Relaxed structures from a DFT study of interstitial Au in Sb2S3 (Pnma)

They can include metastable forms and reference structures, such as a clean host or a free molecule. Learned potentials proposed many of the starting structures, and made any amorphous part.

A periodic cell (AuS36Sb24, charge -1), relaxed in HSE06 with forces of up to 0.10 eV/Å left:
61
Lattice="0 0 -11.2231 0 -11.4668 0 -11.522 0 0" pbc="T T T"
Sb -9.511 -6.933 -10.593
Sb -5.839 -6.94 -10.583
Sb -1.928 -6.886 -10.504
S -6.039 -1.205 -10.421
S -9.514 -1.256 -10.268
S -1.884 -1.289 -10.309
S -1.931 -9.17 -9.573
S -5.76 -9.168 -9.538
S -9.642 -9.12 -9.513
Sb -3.666 -2.681 -9.313
Sb -0.104 -2.613 -9.222
Sb -7.69 -2.441 -9.158
S -7.675 -6.288 -8.789
S -3.819 -6.362 -8.737
S -0.056 -6.309 -8.735
Au -1.924 -4.509 -8.485
S -3.736 -0.686 -7.353
S -0.092 -0.655 -7.353
Sb -7.67 -8.276 -7.26
S -7.657 -0.576 -7.338
Sb -11.518 -8.294 -7.186
Sb -3.815 -8.327 -7.172
S -9.657 -3.529 -6.535
S -5.665 -3.544 -6.513
S -1.9 -3.519 -6.134
S -9.582 -7.2 -5.991
S -5.743 -7.203 -5.997
S -1.915 -7.207 -5.936
Sb -9.587 -1.255 -5.689
Sb -5.73 -1.246 -5.706
Sb -1.921 -1.099 -5.68
Sb -7.667 -4.56 -4.83
Sb -11.459 -4.596 -4.681
Sb -3.884 -4.587 -4.696
S -7.701 -10.005 -4.6
S -0.02 -9.977 -4.557
S -3.883 -9.979 -4.537
S -7.678 -2.296 -3.93
S -11.437 -2.364 -3.677
S -3.882 -2.365 -3.678
Sb -9.606 -8.943 -3.326
Sb -5.811 -8.896 -3.34
Sb -1.943 -8.906 -3.289
S -9.494 -5.195 -2.988
S -5.842 -5.186 -2.993
S -1.887 -5.253 -2.942
S -9.591 -10.924 -1.811
S -5.81 -10.863 -1.8
S -1.923 -10.893 -1.788
Sb -1.881 -3.116 -1.746
Sb -9.522 -3.13 -1.574
Sb -5.824 -3.108 -1.582
S -11.505 -8.021 -1.065
S -3.867 -8.024 -1.06
S -7.681 -7.973 -0.992
S -11.451 -4.152 -0.311
S -3.867 -4.15 -0.342
S -7.665 -4.271 -0.214
Sb -0.001 -10.245 -0.057
Sb -7.684 -10.4 -0.025
Sb -3.869 -10.245 -0.042

A periodic cell (AuS36Sb24, charge +3), relaxed in DD-RSH-CAM with forces of up to 0.10 eV/Å left:
61
Lattice="0 0 -11.2231 0 -11.4668 0 -11.522 0 0" pbc="T T T"
Sb -1.839 -6.966 -10.875
Sb -9.264 -6.9 -10.747
Sb -5.628 -6.814 -10.557
S -2.098 -1.369 -10.143
S -9.719 -1.5 -9.984
S -5.925 -1.439 -10.043
S -1.876 -9.12 -9.682
S -9.575 -9.086 -9.626
S -5.599 -9.065 -9.524
Sb -0.22 -2.586 -9.161
S -11.361 -6.372 -8.984
S -7.594 -6.28 -8.867
S -3.775 -6.149 -8.937
Sb -4.01 -2.517 -8.881
Sb -7.766 -2.644 -8.739
Au -0.998 -4.807 -7.734
Sb -3.819 -8.156 -7.518
S -0.116 -0.758 -7.364
Sb -11.351 -8.298 -7.343
Sb -7.6 -8.298 -7.328
S -7.739 -0.629 -7.255
S -3.939 -0.546 -7.31
S -9.662 -3.517 -6.495
S -5.832 -3.53 -6.456
S -1.666 -6.777 -6.407
S -2.24 -3.471 -6.298
S -9.497 -7.21 -6.061
S -5.708 -7.211 -6.092
Sb -1.964 -1.081 -5.697
Sb -5.856 -1.235 -5.551
Sb -9.654 -1.277 -5.52
Sb -7.828 -4.554 -4.835
S -11.511 -9.954 -4.689
S -7.652 -10.038 -4.714
S -3.78 -9.964 -4.683
Sb -4.062 -4.703 -4.588
Sb -0.075 -4.575 -4.467
S -7.798 -2.314 -3.818
S -3.926 -2.422 -3.721
S -0.081 -2.265 -3.698
Sb -9.553 -8.926 -3.491
Sb -5.721 -8.923 -3.528
Sb -1.888 -8.975 -3.294
S -9.683 -5.186 -2.898
S -5.937 -5.222 -2.935
S -1.97 -5.235 -2.836
S -9.533 -10.918 -1.873
S -5.735 -10.881 -1.881
S -1.886 -10.954 -1.824
Sb -2.068 -3.079 -1.597
Sb -5.844 -3.162 -1.525
Sb -9.627 -3.11 -1.486
S -11.467 -8.054 -1.178
S -7.574 -8.01 -1.126
S -3.783 -8.036 -1.141
Sb -7.628 -10.308 -0.256
S -7.758 -4.249 -0.221
S -3.934 -4.163 -0.248
S -0.071 -4.108 -0.159
Sb -11.449 -10.254 -0.087
Sb -3.782 -10.259 -0.078

A periodic cell (AuS36Sb24, charge +2, net moment 1 μB), relaxed in DD-RSH-CAM:
61
Lattice="0 0 -11.2231 0 -11.4668 0 -11.522 0 0" pbc="T T T"
Sb -1.854 -6.983 -10.757
Sb -9.33 -6.914 -10.726
Sb -5.646 -6.864 -10.54
S -2.043 -1.375 -10.153
S -9.637 -1.381 -10.091
S -5.868 -1.404 -10.094
S -1.907 -9.172 -9.652
S -9.569 -9.121 -9.648
S -5.691 -9.131 -9.583
Sb -0.106 -2.513 -9.125
S -11.425 -6.464 -8.93
S -7.619 -6.275 -8.86
S -3.79 -6.227 -8.878
Sb -3.958 -2.492 -8.875
Sb -7.739 -2.549 -8.827
Au -1.006 -4.82 -7.729
Sb -3.8 -8.208 -7.374
Sb -7.62 -8.274 -7.317
S -0.083 -0.663 -7.349
S -7.719 -0.58 -7.282
S -3.921 -0.524 -7.318
Sb -11.414 -8.373 -7.239
S -9.639 -3.479 -6.528
S -5.819 -3.496 -6.492
S -2.266 -3.422 -6.382
S -1.782 -7.019 -6.206
S -5.722 -7.183 -6.062
S -9.542 -7.205 -6.046
Sb -1.95 -1.082 -5.662
Sb -9.641 -1.235 -5.56
Sb -5.834 -1.214 -5.554
Sb -7.787 -4.53 -4.884
S -7.669 -10.024 -4.686
S -3.815 -9.967 -4.668
S -0.008 -9.967 -4.663
Sb -4.021 -4.646 -4.639
Sb -0.052 -4.573 -4.545
S -3.916 -2.37 -3.755
S -7.764 -2.307 -3.842
S -0.071 -2.264 -3.776
Sb -5.745 -8.937 -3.46
Sb -9.569 -8.94 -3.433
Sb -1.916 -8.952 -3.298
S -9.671 -5.177 -2.971
S -5.902 -5.209 -2.982
S -1.955 -5.215 -2.908
S -9.561 -10.922 -1.863
S -5.755 -10.904 -1.87
S -1.903 -10.949 -1.842
Sb -5.813 -3.166 -1.553
Sb -2.016 -3.109 -1.568
Sb -9.616 -3.121 -1.521
S -11.496 -8.049 -1.157
S -7.616 -8.022 -1.121
S -3.802 -8.048 -1.12
S -7.745 -4.238 -0.257
S -3.9 -4.194 -0.268
Sb -7.641 -10.295 -0.17
S -0.034 -4.131 -0.206
Sb -11.467 -10.266 -0.105
Sb -3.813 -10.278 -0.085

A periodic cell (AuS36Sb24, charge +1), relaxed in DD-RSH-CAM:
61
Lattice="0 0 -11.2231 0 -11.4668 0 -11.522 0 0" pbc="T T T"
Sb -7.643 -10.26 -11.175
Sb -9.606 -6.946 -10.532
Sb -5.789 -6.944 -10.525
Sb -1.963 -6.832 -10.453
S -1.944 -1.539 -10.168
S -9.601 -1.484 -10.11
S -5.743 -1.487 -10.142
S -5.764 -9.193 -9.558
S -1.59 -9.116 -9.603
S -9.569 -9.202 -9.543
Sb -3.85 -2.72 -9.047
Sb -11.516 -2.574 -8.863
S -7.669 -6.271 -8.796
S -3.818 -6.295 -8.761
S -11.48 -6.231 -8.764
Sb -7.676 -2.556 -8.849
Au -2.933 -10.487 -8.334
S -3.867 -0.832 -7.287
S -7.692 -0.562 -7.325
S -0.036 -0.579 -7.344
Sb -11.463 -8.209 -7.225
Sb -7.658 -8.218 -7.217
Sb -3.857 -8.149 -6.989
S -9.597 -3.442 -6.587
S -1.891 -3.499 -6.517
S -5.761 -3.432 -6.515
S -9.539 -7.141 -5.956
S -1.851 -7.117 -5.916
S -5.824 -7.039 -5.894
Sb -9.673 -1.179 -5.653
Sb -1.926 -1.268 -5.509
Sb -5.931 -1.214 -5.474
Sb -11.506 -4.576 -4.826
Sb -7.661 -4.566 -4.823
Sb -3.826 -4.551 -4.818
S -11.51 -9.987 -4.599
S -7.642 -10.014 -4.59
S -3.849 -9.92 -4.615
S -11.506 -2.319 -3.853
S -7.702 -2.293 -3.845
S -3.833 -2.318 -3.81
Sb -9.593 -8.95 -3.322
Sb -5.774 -8.904 -3.328
Sb -1.886 -8.9 -3.323
S -9.562 -5.182 -3.077
S -5.762 -5.185 -3.082
S -1.892 -5.207 -3.086
S -1.906 -10.966 -1.89
S -9.523 -10.968 -1.846
S -5.725 -10.941 -1.834
Sb -5.764 -3.202 -1.57
Sb -1.866 -3.211 -1.585
Sb -9.576 -3.232 -1.513
S -11.479 -8.089 -1.078
S -7.659 -8.054 -1.02
S -3.79 -8.026 -1.044
S -11.482 -4.31 -0.292
S -7.648 -4.295 -0.278
S -3.809 -4.28 -0.328
Sb -11.421 -10.37 -0.195
Sb -3.85 -10.33 -0.242

A periodic cell (AuS36Sb24, net moment 1 μB), relaxed in DD-RSH-CAM:
61
Lattice="0 0 -11.2231 0 -11.4668 0 -11.522 0 0" pbc="T T T"
S -7.089 -4.338 -11.104
Sb -9.566 -6.994 -10.535
Sb -5.717 -6.967 -10.515
Sb -1.882 -6.936 -10.518
S -1.924 -1.415 -10.196
S -9.655 -1.429 -10.118
S -5.734 -1.382 -10.149
S -5.678 -9.259 -9.552
S -1.883 -9.192 -9.579
S -9.559 -9.215 -9.526
Sb -3.844 -2.471 -8.902
S -7.602 -6.356 -8.796
S -11.49 -6.304 -8.798
S -3.765 -6.271 -8.776
Sb -7.572 -2.537 -8.791
Sb -0.121 -2.54 -8.812
S -7.719 -0.488 -7.394
S -3.831 -0.495 -7.388
S -0.009 -0.527 -7.397
Sb -7.575 -8.365 -7.296
Sb -11.477 -8.315 -7.291
Sb -3.761 -8.249 -7.244
S -9.592 -3.433 -6.696
S -5.763 -3.362 -6.744
S -1.936 -3.38 -6.694
S -9.517 -7.304 -6.066
S -5.698 -7.214 -6.001
S -1.838 -7.199 -5.985
Sb -1.985 -1.144 -5.688
Sb -9.626 -1.217 -5.617
Sb -5.856 -1.179 -5.628
Sb -7.712 -4.579 -4.981
Sb -0.05 -4.556 -4.943
Sb -3.852 -4.559 -4.814
S -7.643 -10.058 -4.625
S -11.497 -10.037 -4.635
S -3.814 -10.021 -4.593
S -11.485 -2.328 -3.965
S -7.703 -2.324 -3.998
S -3.871 -2.267 -3.971
Sb -9.577 -8.928 -3.453
S -9.621 -5.485 -3.464
Sb -5.735 -8.96 -3.346
Sb -1.895 -8.947 -3.34
S -1.923 -5.128 -3.168
S -5.745 -5.147 -3.144
S -5.724 -10.95 -1.819
S -1.84 -10.952 -1.846
S -9.53 -10.897 -1.826
Sb -1.935 -3.113 -1.559
Au -8.671 -4.703 -1.517
Sb -5.655 -3.189 -1.503
Sb -10.182 -2.362 -1.163
S -3.769 -8.076 -1.112
S -11.449 -8.037 -1.069
S -7.628 -8.05 -1.027
S -3.75 -4.272 -0.354
S -0.126 -4.23 -0.32
Sb -11.472 -10.302 -0.12
Sb -7.579 -10.304 -0.059
Sb -3.772 -10.294 -0.082

A periodic cell (AuS36Sb24, charge -1), relaxed in DD-RSH-CAM with forces of up to 0.11 eV/Å left:
61
Lattice="0 0 -11.2231 0 -11.4668 0 -11.522 0 0" pbc="T T T"
Sb -9.513 -6.933 -10.592
Sb -5.839 -6.941 -10.582
Sb -1.927 -6.896 -10.505
S -6.039 -1.209 -10.423
S -9.518 -1.258 -10.265
S -1.884 -1.279 -10.312
S -1.932 -9.179 -9.572
S -5.764 -9.176 -9.539
S -9.638 -9.127 -9.515
Sb -3.673 -2.664 -9.314
Sb -0.101 -2.6 -9.224
Sb -7.69 -2.451 -9.155
S -7.675 -6.285 -8.787
S -3.828 -6.373 -8.742
S -0.044 -6.32 -8.74
Au -1.926 -4.509 -8.484
S -3.737 -0.676 -7.351
S -0.091 -0.645 -7.353
Sb -7.668 -8.279 -7.259
S -7.656 -0.575 -7.341
Sb -11.513 -8.303 -7.187
Sb -3.816 -8.335 -7.171
S -9.657 -3.531 -6.536
S -5.664 -3.547 -6.512
S -1.9 -3.509 -6.124
S -9.58 -7.199 -5.986
S -5.741 -7.201 -5.993
S -1.913 -7.206 -5.939
Sb -9.586 -1.254 -5.687
Sb -5.731 -1.245 -5.703
Sb -1.92 -1.09 -5.672
Sb -7.666 -4.562 -4.833
Sb -11.46 -4.596 -4.681
Sb -3.88 -4.588 -4.695
S -7.702 -10.008 -4.605
S -0.021 -9.98 -4.56
S -3.884 -9.982 -4.54
S -7.678 -2.294 -3.932
S -11.434 -2.359 -3.673
S -3.885 -2.36 -3.675
Sb -9.606 -8.943 -3.328
Sb -5.813 -8.894 -3.341
Sb -1.944 -8.904 -3.292
S -9.494 -5.194 -2.987
S -5.841 -5.185 -2.992
S -1.886 -5.253 -2.938
S -9.594 -10.931 -1.815
S -5.808 -10.868 -1.803
S -1.923 -10.896 -1.791
Sb -1.881 -3.11 -1.746
Sb -9.519 -3.123 -1.575
Sb -5.826 -3.103 -1.584
S -11.507 -8.021 -1.067
S -3.865 -8.023 -1.062
S -7.681 -7.972 -0.999
S -11.451 -4.148 -0.306
S -3.866 -4.144 -0.336
S -7.666 -4.272 -0.208
Sb -0.001 -10.248 -0.058
Sb -7.685 -10.401 -0.028
Sb -3.87 -10.248 -0.043

A periodic cell (AuS36Sb24, net moment 1 μB), relaxed in HSE06:
61
Lattice="0 0 -11.2231 0 -11.4668 0 -11.522 0 0" pbc="T T T"
Sb -5.812 -6.917 -10.555
Sb -1.96 -6.882 -10.597
Sb -9.625 -6.903 -10.424
S -9.575 -1.452 -10.193
S -5.73 -1.436 -10.236
S -1.872 -1.412 -10.23
S -9.627 -9.185 -9.58
S -5.725 -9.131 -9.577
S -1.93 -9.132 -9.613
S -3.865 -5.974 -9.065
Sb -3.803 -2.535 -9.055
Sb -11.495 -2.519 -8.952
Sb -7.652 -2.527 -8.952
S -11.51 -6.29 -8.752
S -7.691 -6.32 -8.785
S -7.608 -0.54 -7.45
S -3.769 -0.59 -7.426
S -11.49 -0.543 -7.422
Sb -7.694 -8.332 -7.18
Sb -11.42 -8.26 -7.123
Au -2.916 -6.767 -7.132
Sb -4.413 -9.081 -6.773
S -9.527 -3.387 -6.71
S -5.683 -3.432 -6.67
S -1.867 -3.422 -6.631
S -9.514 -7.196 -5.973
S -5.894 -7.224 -5.944
Sb -9.536 -1.173 -5.688
Sb -5.713 -1.17 -5.733
Sb -1.816 -1.172 -5.668
S -1.349 -7.138 -5.505
Sb -11.493 -4.504 -4.907
Sb -7.642 -4.529 -4.898
Sb -3.799 -4.474 -4.923
S -7.692 -10.053 -4.582
S -11.495 -10.089 -4.535
S -3.887 -10.033 -4.505
S -7.651 -2.276 -3.973
S -3.797 -2.255 -3.921
S -11.44 -2.217 -3.948
Sb -9.607 -9.015 -3.292
Sb -5.887 -8.941 -3.208
Sb -1.805 -8.941 -3.183
S -9.533 -5.163 -3.172
S -5.723 -5.133 -3.184
S -1.837 -5.099 -3.18
S -9.573 -10.993 -1.783
S -1.945 -10.985 -1.785
S -5.766 -10.95 -1.789
Sb -5.718 -3.142 -1.675
Sb -1.819 -3.102 -1.683
Sb -9.524 -3.207 -1.626
S -7.699 -8.097 -1.091
S -0.006 -8.11 -1.146
S -3.83 -8.04 -1.083
S -3.755 -4.164 -0.462
S -7.602 -4.265 -0.378
S -11.458 -4.249 -0.395
Sb -7.745 -10.33 -0.074
Sb -3.862 -10.253 0
Sb -0.087 -10.286 -0.017

A periodic cell (AuS36Sb24, net moment 1 μB), relaxed in DD-RSH-CAM:
61
Lattice="0 0 -11.2231 0 -11.4668 0 -11.522 0 0" pbc="T T T"
Sb -5.813 -6.914 -10.557
Sb -1.96 -6.878 -10.6
Sb -9.626 -6.903 -10.423
S -9.576 -1.452 -10.197
S -5.733 -1.435 -10.241
S -1.872 -1.411 -10.235
S -9.628 -9.189 -9.577
S -5.727 -9.135 -9.577
S -1.932 -9.131 -9.614
S -3.868 -5.969 -9.072
Sb -3.805 -2.538 -9.06
Sb -11.496 -2.524 -8.953
Sb -7.654 -2.533 -8.954
S -7.69 -6.318 -8.783
S -11.513 -6.287 -8.749
S -7.61 -0.54 -7.453
S -3.771 -0.587 -7.427
S -11.49 -0.543 -7.424
Sb -7.69 -8.337 -7.177
Sb -11.418 -8.262 -7.117
Au -2.913 -6.75 -7.127
Sb -4.404 -9.09 -6.778
S -9.526 -3.39 -6.712
S -5.683 -3.434 -6.67
S -1.867 -3.422 -6.633
S -9.51 -7.196 -5.968
S -5.885 -7.227 -5.944
Sb -9.537 -1.172 -5.688
Sb -5.716 -1.168 -5.732
Sb -1.816 -1.169 -5.667
S -1.342 -7.136 -5.494
Sb -11.495 -4.506 -4.908
Sb -7.641 -4.531 -4.901
Sb -3.799 -4.471 -4.917
S -7.695 -10.055 -4.586
S -11.496 -10.093 -4.54
S -3.891 -10.041 -4.507
S -7.652 -2.274 -3.972
S -11.44 -2.213 -3.946
S -3.798 -2.249 -3.917
Sb -9.609 -9.014 -3.291
Sb -5.888 -8.94 -3.209
Sb -1.807 -8.94 -3.185
S -9.534 -5.165 -3.171
S -5.722 -5.132 -3.181
S -1.838 -5.098 -3.177
S -9.574 -10.997 -1.783
S -5.767 -10.953 -1.79
S -1.945 -10.989 -1.786
Sb -5.718 -3.135 -1.673
Sb -1.816 -3.096 -1.683
Sb -9.523 -3.205 -1.624
S -7.702 -8.097 -1.092
S -0.007 -8.108 -1.149
S -3.831 -8.04 -1.087
S -3.752 -4.159 -0.458
S -7.6 -4.267 -0.375
S -11.457 -4.25 -0.392
Sb -7.745 -10.334 -0.071
Sb -3.86 -10.256 0.001
Sb -0.085 -10.288 -0.017

A periodic cell (AuS36Sb24, charge +2, atomic moments summing to 0.7 μB), relaxed in r2SCAN+rVV10:
61
Lattice="0 0 -11.2231 0 -11.4668 0 -11.522 0 0" pbc="T T T"
Sb -7.579 -10.279 -11.217
Sb -5.719 -6.952 -10.529
Sb -9.53 -6.926 -10.536
Sb -1.894 -6.78 -10.437
S -5.811 -1.453 -10.063
S -9.64 -1.448 -10.046
S -2.055 -1.282 -9.909
S -1.57 -9.145 -9.705
S -9.543 -9.229 -9.59
S -5.724 -9.216 -9.55
Sb -3.943 -2.666 -8.875
S -7.645 -6.275 -8.79
S -11.444 -6.217 -8.756
Sb -7.734 -2.569 -8.795
S -3.758 -6.369 -8.725
Sb -0.042 -2.498 -8.727
Au -2.822 -10.545 -8.372
S -7.745 -0.542 -7.262
Sb -7.628 -8.281 -7.246
Sb -11.405 -8.234 -7.207
S -3.943 -0.717 -7.185
S -0.054 -0.486 -7.243
Sb -3.748 -8.286 -6.966
S -1.935 -3.454 -6.456
S -9.671 -3.42 -6.53
S -5.789 -3.405 -6.461
S -9.501 -7.125 -5.973
S -5.738 -7.106 -5.973
S -1.807 -7.115 -5.938
Sb -9.712 -1.13 -5.569
Sb -6.025 -1.173 -5.382
Sb -1.986 -1.235 -5.363
Sb -3.897 -4.554 -4.769
Sb -0.027 -4.57 -4.787
S -3.808 -9.89 -4.679
Sb -7.72 -4.579 -4.707
S -7.614 -9.984 -4.636
S -11.463 -9.939 -4.626
S -7.744 -2.281 -3.759
S -0.039 -2.31 -3.764
S -3.872 -2.31 -3.726
Sb -5.752 -8.849 -3.354
Sb -9.548 -8.901 -3.329
Sb -1.823 -8.841 -3.312
S -9.61 -5.166 -2.986
S -5.794 -5.184 -2.991
S -1.938 -5.21 -3.004
S -1.882 -10.986 -1.978
S -9.465 -10.989 -1.908
S -5.692 -10.952 -1.916
Sb -1.92 -3.176 -1.583
Sb -9.621 -3.163 -1.409
Sb -5.794 -3.158 -1.443
S -11.451 -8.102 -1.142
S -7.605 -8.038 -1.052
S -3.773 -7.999 -1.12
Sb -3.793 -10.321 -0.322
Sb -11.345 -10.396 -0.236
S -7.69 -4.286 -0.189
S -3.825 -4.222 -0.209
S -0.023 -4.226 -0.196

A periodic cell (AuS36Sb24, atomic moments summing to 0.5 μB), relaxed in r2SCAN+rVV10:
61
Lattice="0 0 -11.2231 0 -11.4668 0 -11.522 0 0" pbc="T T T"
Sb -7.653 -10.273 -11.202
Sb -11.487 -10.247 -11.209
Sb -3.815 -10.223 -11.179
S -1.379 -1.374 -10.611
Sb -9.515 -6.893 -10.394
Sb -5.691 -6.89 -10.365
Sb -1.811 -6.884 -10.421
S -5.906 -1.507 -10.184
S -9.562 -1.446 -10.157
S -1.869 -9.162 -9.453
S -5.688 -9.174 -9.411
S -9.526 -9.136 -9.361
Sb -4.407 -3.371 -9.279
Sb -11.457 -2.566 -9
Sb -7.732 -2.625 -8.962
Au -2.951 -1.03 -8.978
S -3.757 -6.289 -8.631
S -11.47 -6.233 -8.648
S -7.587 -6.233 -8.618
S -0.018 -0.57 -7.351
S -7.712 -0.575 -7.347
Sb -11.443 -8.268 -7.137
Sb -7.602 -8.279 -7.138
Sb -3.77 -8.301 -7.015
S -3.874 -0.221 -7.05
S -9.617 -3.466 -6.526
S -5.735 -3.406 -6.541
S -1.939 -3.418 -6.496
S -9.512 -7.183 -5.881
S -1.82 -7.143 -5.853
S -5.678 -7.157 -5.83
Sb -9.634 -1.156 -5.676
Sb -5.845 -1.162 -5.552
Sb -1.96 -1.147 -5.493
Sb -0.064 -4.567 -4.869
Sb -3.852 -4.533 -4.865
Sb -7.728 -4.59 -4.8
S -11.52 -9.992 -4.504
S -7.661 -10.016 -4.517
S -3.817 -9.913 -4.427
S -7.699 -2.335 -3.769
S -3.849 -2.287 -3.789
S -11.511 -2.352 -3.744
Sb -9.573 -8.938 -3.253
Sb -5.77 -8.879 -3.2
Sb -1.865 -8.818 -3.197
S -9.574 -5.256 -3.081
S -1.933 -5.263 -3.092
S -5.757 -5.22 -3.065
S -9.535 -10.96 -1.738
S -5.734 -10.932 -1.708
S -1.853 -10.864 -1.72
Sb -5.841 -3.168 -1.662
Sb -1.787 -3.191 -1.694
Sb -9.581 -3.248 -1.582
S -3.797 -7.973 -0.974
S -11.438 -7.934 -0.952
S -7.64 -7.994 -0.924
S -3.83 -4.285 -0.356
S -11.47 -4.368 -0.321
S -7.656 -4.321 -0.272
